Simulation summary

Pb4CdTeSe4 (I4/m, no. 87); GFN1-xTB (tight binding) (remark: without LO-TO splitting); highest zone-center phonon 181 cm-1
Ta2Zr2GeSi (P4mm, no. 99); DFT (PBEsol) (remark: without LO-TO splitting); highest zone-center phonon 380 cm-1
Ruddlesden-Popper Ba2SnO4 (I4/mmm); HSE06 hybrid DFT (remark: without LO-TO splitting); highest zone-center phonon 607 cm-1
Cu4SnBi (F-43m, no. 216); WC (remark: without LO-TO splitting); highest zone-center phonon 235 cm-1
Sc2O2Se (P-3m1, no. 164); rVV10 (remark: without LO-TO splitting); highest zone-center phonon 483 cm-1
Li2MgZnSb2 (P-4m2, no. 115); DFT-LDA (remark: without LO-TO splitting); highest zone-center phonon 362 cm-1
Al2O3 (R-3, no. 148); PET-OMAD-S (machine-learned potential) (remark: without LO-TO splitting); highest zone-center phonon 717 cm-1 [observed: Al2O3 (corundum, R-3c): highest zone-centre phonon = 751 cm⁻¹ (ceramic, Raman backscattering)]
NbNiB (P-62m, no. 189); DFT (PBEsol) (remark: without LO-TO splitting); highest zone-center phonon 548 cm-1
InBi (P4/nmm, no. 129), under biaxial strain of +2.4% in the (001) plane; HSE06 hybrid DFT (remark: without LO-TO splitting); highest zone-center phonon 120 cm-1
CsNaOsO4 (I-4, no. 82), cell parameters taken from RbNaOsO4; MACE-MPA-0 (machine-learned potential) (remark: without LO-TO splitting); highest zone-center phonon 860 cm-1
Ni7Ge (Fm-3m, no. 225); MACE-MPA-0 (machine-learned potential) (remark: without LO-TO splitting); highest zone-center phonon 280 cm-1
Ti2NbAu (P4/mmm, no. 123), cell parameters taken from Zr2NbAu; HSE06 hybrid DFT (remark: doubtful; without LO-TO splitting); highest zone-center phonon 214 cm-1
ordered Zr2Ge0.5Si0.5 (I422, no. 97), under biaxial strain of -1.5% in the (100) plane; DFT (PBEsol) (remark: without LO-TO splitting); highest zone-center phonon 336 cm-1
Pb2CdS2Se (P-3m1), at 1 GPa; DFT (PBEsol) (remark: without LO-TO splitting); highest zone-center phonon 243 cm-1
PbSi2CGe2 (Imm2); optB88-vdW (remark: without LO-TO splitting); highest zone-center phonon 898 cm-1
La6MnZnN2 (I4/mmm, no. 139), under biaxial strain of +1.2% in the (110) plane; MACE-MPA-0 (machine-learned potential) (remark: without LO-TO splitting); highest zone-center phonon 262 cm-1